Simulation summary

Ni2YB2C in I4/mmm by DFT (r2SCAN) -> volume 10.7 Å³ per atom
Th2N2Se in P-3m1 by DFT (r2SCAN) -> density 9.32 g/cm³, energy above competing phases -305 meV/atom, cohesive energy 7.00 eV/atom; vs measured: density 9.43 g/cm³ (Ce2O2S type, X-ray density, X-ray diffraction)
ZnYRbTe3 in Cmcm by hybrid DFT (HSE06) -> computed least direct gap 2.14 eV
Ir2W in C2/m by DFT (r2SCAN) -> density 21.56 g/cm³, cohesive energy 7.73 eV/atom, states at Fermi level 0.516 per eV per atom
Ir2SrSi2 in I4/mmm by DFT (PBE) -> volume 18.0 Å³ per atom
Ca3Cu4Ge4 in Immm, (100) surface by DFT (r2SCAN) -> adsorption energy of whole NH3 in r2SCAN -0.88 eV
ordered Mg0.5Hg0.5 (211) surface in Pm-3m by DFT (r2SCAN) -> work function 3.95 eV
VRu2Si in P4/mmm by DFT (r2SCAN) -> magnetic moment 0.00 μB per atom
SrLi2O2 in P-3m1 by DFT (r2SCAN) -> formation energy -2.31 eV per atom
Ru4BaCsP4 (001) surface in P4/mmm, different surface termination by DFT (PBE) -> surface energy 0.51 J/m²
crystal of germanium grown at 800 °C with gallium impurities at a density of 10^17.3 cm⁻³ by VASP (PBEsol with hybrid band edges) (remark: an upper limit) -> log10 of the compensating charge per cm³ 12
Tl2AgTaTe4 in I-42m by hybrid DFT (HSE06) -> computed least direct gap 1.20 eV
ZrO2 in P42/nmc by G0W0@r2SCAN -> least direct gap by G0W0 from r2SCAN 6.15 eV, excess of the least direct gap over the band gap by G0W0 from r2SCAN 0.09 eV; vs measured: ZrO2 (tetragonal, P42/nmc): smallest direct gap 5.87 eV (film, nanostructure, 5 nm layers in Al2O3 nanolaminate, Al2O3 absorption subtracted, optical transmission and reflection)
PtPbS2 in P4212 by DFT (r2SCAN) -> volume 22.3 Å³ per atom
NiScGe (101) surface in Pnma by PET-MAD -> adsorption energy of whole CH4 by a learned potential, which relaxed the structures -0.41 eV, energy of CH4's fragments side by side by a learned potential, which relaxed the structures -1.13 eV
SnSe containing 10^18.92 Na atoms/cm³, grown at 350 °C and anion richness 0.9 (0 = anion-poor, 1 = anion-rich) by VASP (PBEsol with hybrid band edges) (remark: in holes, at the solubility limit) -> log10 of the doping limit per cm³ 19.55
1H-AlCaSi (0001) surface in P-6m2 by DFT (PBE) -> surface energy 0.90 J/m²
NbTaCsSe4 (010) surface in Pmm2 by DFT (r2SCAN) -> surface energy 0.28 J/m²
CdPbI4 (100) surface in C2/m by r2SCAN+rVV10 -> surface energy 0.10 J/m²
Fe2CuS6 (100) surface in P21/c, non-spin-polarized by r2SCAN+rVV10 -> work function 4.67 eV
SnNa2TeO6 in P21/c by r2SCAN+rVV10 -> density 5.70 g/cm³, energy above competing phases 28 meV/atom, cohesive energy 4.24 eV/atom
Si: the Si(001) surface with 1 B, 2 Cl and 3 Si added, structure f8761a by our DFT code (PBEsol) -> energy from the start -0.57 eV
PtRu4Ti3Ge2 in R-3m by DFT (r2SCAN) -> density 10.36 g/cm³, energy above competing phases 140 meV/atom, cohesive energy 5.95 eV/atom, states at Fermi level 0.59 per eV per atom
ferroelectric NaNO2 by DFT (r2SCAN) -> volume 12.9 Å³ per atom; vs measured: volume 13.00 Å³/atom (30 K, diffraction)